{"compound": "cubic HfSe2", "space_group": "Pa-3", "method": "HSE03", "calculated bandgap [eV]": 0.42, "lab value": "HfSe2 (P-3m1): band gap 1.0 eV (295 K, scanning tunnelling spectroscopy)"}
{"compound": "tetragonal LaYSc2O6", "space_group": "P4/mmm", "method": "PBEsol", "mass density [g/cm3]": 5.361, "mean distance to the closest neighbouring atom [Å]": 2.165, "lattice parameter a [Å]": 5.660, "cell length c [Å]": 4.000, "mean distance between the scandium site and the 6 closest atoms [Å]": 2.001}
{"compound": "rhombohedral HfVO4", "space_group": "R-3m", "method": "r2SCAN", "E_f [eV atom⁻¹]": -3.04}
{"compound": "beta-FeB", "space_group": "Pnma", "system": "+2% biaxial strain in the (001) plane, other dimensions held", "method": "MACE-MPA-0 (machine-learned potential)", "strain energy [meV atom⁻¹]": 10.71, "average in-plane stress (tensile positive) [GPa]": 10.32}
{"compound": "trigonal Cd7HgSe8", "space_group": "P3m1", "method": "Stillinger-Weber (force field)", "lowest zone-centre optic mode frequency (negative when imaginary) [1/cm]": 24.21}
{"compound": "B2 RhMn", "method": "PBEsol", "remark": "doubtful", "mean magnitude of the group velocity on the Fermi surface [10⁵ m/s]": 3.574}
{"compound": "rhombohedral LiPtF6", "space_group": "R-3", "system": "under uniaxial strain of -1% in the [0001] direction", "method": "AM05", "mean atomic volume [Å3/atom]": 11.8}
{"compound": "Ge2SSe3", "system": "two-dimensional (2D) nanosheet", "method": "rSCAN", "calculated bandgap [eV]": 0.21}